DFT results

rMS-RPBEl run on Fe4Ge2Yb(100) (P42/mnm), 3.5 Å film (remark: 4f levels left out) finished: theoretical bandgap = 0.00 eV
DFT (PBEsol) run on Br2Sn(10-11) (P63/m), 8.1 Å film finished: theoretical bandgap = 2.55 eV; vs experiment: bulk Br2Sn (Pnma): band gap 3.4 eV (powder, 300 K, diffuse reflectance)
EAM (force field) run on AlMo(001) (Fd-3m), 4.6 Å film finished: E_surf = 1.64 J m⁻²
HSE06 hybrid DFT run on BiHSrZn(11-20) (P3m1), 11.2 Å film finished: slab thickness between the outermost nuclei = 11.11 angstrom, separation of the closest pair of atoms = 1.631 angstrom
r2SCAN meta-GGA run on Ag3InLa3 (P-1) finished: mean density of states in a window of roughly ±0.4 eV centred on EF = 0.998 states/eV per atom
DFT-LDA run on NiRuSi, (001)-cut slab, about 10 Å thick (on the ordered crystal's own axes) finished: theoretical bandgap = 0.00 eV
optB88-vdW run on AlLa2OSr (P2/m) finished: mean density of states in a window of roughly ±0.4 eV centred on EF = 0.573 states/eV per atom
MS-PBEl run on Hf2OS5Zr2 (Cm) finished: theoretical bandgap = 0.00 eV
r²SCAN+SOC run on AlCaPt2Si(100) (P4/nmm), 16.5 Å film finished: mean density of states in a window of roughly ±0.2 eV centred on EF = 0.475 states/eV per atom
HSE06 hybrid DFT run on Ca3Ni2Ga4 (C2/m), (010) surface, 8.6 Å film finished: theoretical bandgap = 0.00 eV
HSE06 hybrid DFT run on IK2O6Y(110) (Fm-3m), 8.7 Å film finished: theoretical bandgap = 3.12 eV
HSE06 hybrid DFT run on BiK4O12Ta3 (Im-3m), neutral Ne interstitial, 40-atom cell, from the pure elements (remark: doubtful: it includes the strain energy of another functional's geometry) finished: formation energy = 3.33 eV